{"formula": "ZrN", "sg": "P-62m", "case": "+2.4% biaxial strain in the (0001) plane", "xc": "HSE06", "remark": "without LO-TO splitting", "highest optical phonon frequency at Γ [cm⁻¹]": 655}
{"formula": "rhombohedral CdPb₃S₃Se", "sg": "R3m", "xc": "PBEsol", "calculated Eg^dir [eV]": 1.210}
{"formula": "tetragonal silver mercuric iodide (Ag₂HgI₄)", "sg": "I-42m", "xc": "r2SCAN", "V/N [A^3/atom]": 38.5, "lab value": "Ag2HgI4 (I-4): volume = 36.01 Å³/atom (diffraction)"}
{"formula": "trigonal AgCuPt", "sg": "P3m1", "xc": "rMS-RPBEl", "average DOS within approximately ±0.2 eV of the Fermi level [states/eV per atom]": 0.349, "average vF [10⁵ m/s]": 8.632}
{"formula": "MgHg2ZnTe4", "sg": "P3m1", "xc": "LDA", "calculated energy gap [eV]": 0.00}
{"formula": "cubic AuBa₂O₆Y", "sg": "Fm-3m", "xc": "PET-MAD-S 1.6+D3(BJ) (machine-learned potential)", "G_VRH [GPa]": 76.55, "modulus of elasticity (Hill average) [GPa]": 193.2, "elastic stiffness constant C11 [GPa]": 292.8, "elastic stiffness constant C12 [GPa]": 56.62, "elastic stiffness constant C44 [GPa]": 56.87, "Hill-averaged Poisson ratio": 0.262}
{"formula": "orthorhombic Cs₃FrI₄", "sg": "Cmmm", "xc": "r2SCAN", "ρ_calc [g/cm3]": 3.910, "average nearest-neighbour interatomic distance [angstrom]": 3.898, "cell parameter a [angstrom]": 11.08, "b lattice parameter [angstrom]": 15.65, "c-axis length [angstrom]": 5.530, "mean Cs-site bond distance (CN = 6) [angstrom]": 3.904}
{"formula": "Na2TiTeO6", "sg": "R3", "case": "-2.4% biaxial strain in the (0001) plane, other dimensions held", "xc": "PBEsol", "remark": "without LO-TO splitting", "highest optical phonon frequency at Γ [cm⁻¹]": 704}
{"formula": "PdInSb", "sg": "P3m1", "xc": "PBEsol", "V/N [A^3/atom]": 21.5}
{"formula": "trigonal AsAu", "sg": "P-3m1", "case": "on the lattice of PtAs", "xc": "rev-vdW-DF2", "average DOS within approximately ±0.2 eV of the Fermi level [states/eV per atom]": 0.373, "average vF [10⁵ m/s]": 8.349}
{"formula": "trigonal Al₃CuLu₂", "sg": "P3m1", "xc": "PBEsol", "remark": "without LO-TO splitting", "highest optical phonon frequency at Γ [cm⁻¹]": 382}
{"formula": "cubic BeTe₄Zn₃", "sg": "P-43m", "case": "+3% biaxial strain in the (001) plane, other dimensions held", "xc": "TM", "energy relative to the unstrained structure [meV atom⁻¹]": 16.24, "average in-plane stress (tensile positive) [GPa]": 3.268}
{"formula": "RbH", "sg": "R3m", "xc": "r2SCAN", "minimum optical phonon frequency ω_min at the Γ point (imaginary modes negative) [cm⁻¹]": 47.27, "average high-frequency dielectric constant": 2.655, "static refractive index n(0) averaged over directions": 1.630, "linear birefringence (e-ray index minus o-ray index)": 0.013}
{"formula": "SrMg2Bi2", "sg": "I4/mmm", "case": "-2% biaxial strain in the (001) plane", "xc": "SevenNet-l3i5+D3(BJ) (machine-learned potential)", "minimum optical phonon frequency ω_min at the Γ point (imaginary modes negative) [cm⁻¹]": 35.10}
{"formula": "orthorhombic ordered AlP₀.₂₅As₀.₂₅Sb₀.₅", "sg": "Pmm2", "xc": "PET-OMat-S (machine-learned potential)", "remark": "without LO-TO splitting", "highest optical phonon frequency at Γ [cm⁻¹]": 386}
{"formula": "RbNaS", "sg": "P4/nmm", "case": "+1% uniaxial strain along [001]", "xc": "r2SCAN", "energy relative to the unstrained structure [meV atom⁻¹]": 0.178, "σ (uniaxial, tension positive) [GPa]": 0.251}
{"formula": "rhombohedral AgBa₂Br₆Na", "sg": "R3", "xc": "DD-r²SCANH", "calculated Eg^dir [eV]": 5.941}
{"formula": "tetragonal AuV₈", "sg": "I4/mmm", "xc": "HSE12", "V/N [A^3/atom]": 13.4}
{"formula": "monoclinic Br₄Cl₂CsLiSn", "sg": "C2", "case": "-3% biaxial strain in the (001) plane, other dimensions held", "xc": "HSE06", "average nearest-neighbour interatomic distance [angstrom]": 2.627, "minimum distance from Br to its nearest neighbors [angstrom]": 2.599, "largest Br–ligand distance in the first coordination shell [angstrom]": 2.726}
{"formula": "δ′-niobium(III) nitride", "case": "-1.5% uniaxial strain along [1-100]", "xc": "LDA", "average DOS within approximately ±0.2 eV of the Fermi level [states/eV per atom]": 0.205, "average vF [10⁵ m/s]": 4.598, "energy relative to the unstrained structure [meV atom⁻¹]": 3.851, "σ (uniaxial, tension positive) [GPa]": -7.947}
{"formula": "rhombohedral GaNTi₂", "sg": "R-3m", "xc": "HSE06", "remark": "without LO-TO splitting", "highest optical phonon frequency at Γ [cm⁻¹]": 616}
{"formula": "tetragonal ordered Hf₂Ni₂Al₀.₅Ga₀.₅Sb", "sg": "I-4", "xc": "SevenNet-l3i5 (machine-learned potential)", "transverse wave speed cT in a polycrystalline solid [km/s]": 2.083, "Debye temperature from elastic wave velocities [K]": 264.7}
{"formula": "TiRu2Ge", "sg": "Fm-3m", "case": "+3.6% shear strain between [110] and [001]", "xc": "PET-MAD-S 1.6 (machine-learned potential)", "energy relative to the unstrained structure [meV atom⁻¹]": 5.792, "shearing stress (τ) [GPa]": 3.707}
{"formula": "tetragonal CdSn₃Te₄", "sg": "P4/mmm", "xc": "r2SCAN", "remark": "without LO-TO splitting", "highest optical phonon frequency at Γ [cm⁻¹]": 114}
{"formula": "trigonal C₃NbTa₄V", "sg": "P3m1", "xc": "N12", "V/N [A^3/atom]": 13.1}
{"formula": "CuGeAsSe", "sg": "R3m", "xc": "r²SCAN+rVV10", "V/N [A^3/atom]": 21.5}
{"formula": "Pb7S3Se4", "sg": "R3m", "xc": "PBEsol", "V/N [A^3/atom]": 27.2}
{"formula": "hexagonal AgTi₃", "sg": "P6₃/mmc", "xc": "EAM (force field)", "remark": "doubtful: the cell and its end members may not have kept one structure", "mixing enthalpy (reference states: Ti and Ag, both in space group P63/mmc) [meV atom⁻¹]": 3.154}
{"formula": "rhombohedral GdLiO₂", "sg": "R-3m", "xc": "HSE12s", "calculated energy gap [eV]": 4.61}
{"formula": "Zr8AgAuIn2", "sg": "C2/m", "case": "+3% biaxial strain in the (001) plane", "xc": "HISS+SOC", "V/N [A^3/atom]": 21.7}
{"formula": "YScGa2N4", "sg": "P4mm", "case": "on the lattice of YScIn2N4", "xc": "MACE-MPA-0 (machine-learned potential)", "minimum optical phonon frequency ω_min at the Γ point (imaginary modes negative) [cm⁻¹]": -283.9}
{"formula": "orthorhombic InV₅", "sg": "Cmmm", "xc": "r2SCAN", "electron-phonon coupling strength λ": 0.488, "electronic mean free path at room temperature [nm]": 2.882}